In the lab, SrTiO3 (Pm-3m) shows a band gap of 3.3 eV (perovskite). According to WC, cubic SrTiO3 (Pm-3m) has a calculated band gap of 1.8 eV. At the r2SCAN level, PtGeO2 (#99) (remark: doubtful) shows a mean electron effective mass of 0.42 electron masses. According to PET-OMat-S (machine-learned potential), Zn2Bi (P6/mmm) has a volume of 23 Å³ per atom. According to PBEsol, PdCoO2 delafossite has a volume of 10 Å³ per atom. At the PBE level, SrHfSb6 (#8) (6 GPa) shows a volume of 26 Å³ per atom. According to GFN1-xTB (tight binding), Ge3Si7 (#8) has a volume of 23 Å³ per atom. At the PBEsol level, TaSiGe2 (P-4m2) shows a volume of 23 Å³ per atom. At the PET-OMat-S (machine-learned potential) level, Zr6TiN7 (R-3m) (+1.5% biaxial strain in the (0001) plane, other dimensions held) shows an energy relative to the unstrained cell of 8.717 meV/atom and a mean in-plane stress, positive in tension of 7.663 GPa. According to MACE-MPA-0 (machine-learned potential), Mg2GeO2Te2 (#8) has a lowest optical phonon at the zone centre (negative if imaginary) of 17.61 cm⁻¹. At the PBE level, Sr2TiPbO6 (#123) (remark: doubtful: the gap is so narrow that the bands may be inverted) shows a hole mass (harmonic mean over directions) of 0.551 m_e. At the PET-OMat-S (machine-learned potential) level, Y2Sc3N5 (I4/mmm) shows a formation energy of -1.8 eV per atom. At the PBE+U level, Ba2SrTi3O9 (#8) (ε_biax = +1% in the (001) plane) shows a volume of 13 Å³ per atom. According to SevenNet-0 (machine-learned potential), a 2D form of cobalt chloride (+0.75% uniaxial strain along the shortest lattice vector) has a lowest optical phonon at the zone centre (negative if imaginary) of 138.8 cm⁻¹. At the vdW-DF2 level, tantalum ditelluride (#166) shows a lowest optical phonon at the zone centre (negative if imaginary) of 100.4 cm⁻¹. As measured, unstrained Co3Sn2S2 (rhombohedral shandite, R-3m) has an ordered moment of 0.33 μB (single crystal, for Co, 10 K, SQUID hysteresis loop). According to PBE+rVV10L+U, shandite Co3Sn2S2 (ε_biax = +0.5% in the (0001) plane) has a largest spin moment on one atom of 1.172 μB. According to TPSS, GePb4 (#166) has a density of states within about 0.2 eV of the Fermi level of 0.282 states/eV per atom. According to rVV10, CdSnO2 (Cmc21) has a formation energy of -1.2 eV per atom. In the lab, Mg (P63/mmc) at ambient pressure shows a volume of 23.24 Å³/atom (diffraction). According to MACE-MPA-0 (machine-learned potential), hcp magnesium (8 GPa) has a volume of 20 Å³ per atom. According to r2SCAN, BeCd4Se2Te3 (#8) has a shortest distance from Cd to its first shell of neighbours of 2.664 Å and a longest distance from Cd to its first shell of neighbours of 2.839 Å. Experimentally, BaTiO3 (Pm-3m) has a band gap of 3.41 eV (thermal gap from high-temperature equilibrium conductivity (above 600 C), conductivity minimum vs PO2). According to BLYP, cubic BaTiO3 (Pm-3m) has a calculated band gap of 1.7 eV. According to r2SCAN, ThAl (Cmcm) (+1.2% uniaxial strain along [100]) has a longest distance from Th to its first shell of neighbours of 3.337 Å and a mean transverse strain of -0.346 %. At the PBEsol level, TiTaNbRu3 (#25) shows a lattice constant a of 3.049 Å, a lattice constant b of 6.095 Å, a lattice constant c of 9.713 Å, a density of 11.50 g/cm³, a mean distance to the nearest neighbour of 2.654 Å and a shortest distance from Nb to its first shell of neighbours of 2.642 Å. According to rVV10, B2 lead selenide (remark: doubtful) has a density of states within about 0.4 eV of the Fermi level of 0.377 states/eV per atom. According to PBEsol, CdZnO2 (#115) (biaxially strained by +2.4% in the (001) plane, cell otherwise fixed) has an energy relative to the unstrained cell of 11.27 meV/atom and a mean in-plane stress, positive in tension of 5.388 GPa. At the SCAN level, NbMoS2Se2 (#156) shows a density of states at the Fermi level of 0.476 states/eV per atom. At the PBE level, Au2CuSn (P-6m2) shows a density of states within about 0.2 eV of the Fermi level of 0.349 states/eV per atom and a mean Fermi velocity of 9.211 10⁵ m/s. According to revTPSS, zinc-blende SiGe (F-43m) (at 3 GPa) has a volume of 21 Å³ per atom. At the r2SCAN level, Cs2Tl2Br3Cl3 (#42) (-1.6% strain applied along the [010] axis) shows a longest distance from Cl to its first shell of neighbours of 2.983 Å and a mean transverse strain of 0.305 %. Experiment gives BaSnO3 (Pm-3m) a volume of 13.87 Å³/atom (diffraction). At the PW91 level, cubic barium stannate shows a volume of 15 Å³ per atom. As measured, SnO2 (rutile, P42/mnm) has a band gap of 3.62 eV (298 K). At the GW (G₀W₀@PBEsol) level, tin dioxide (#154) shows a calculated smallest direct gap of 3.306 eV. According to r2SCAN+D3(BJ), B3P2As (#119) has a calculated smallest direct gap of 1.244 eV. At the PET-OMat-S (machine-learned potential) level, HfZrMo2Si2 (Pmc21) shows a bulk modulus of 177 GPa.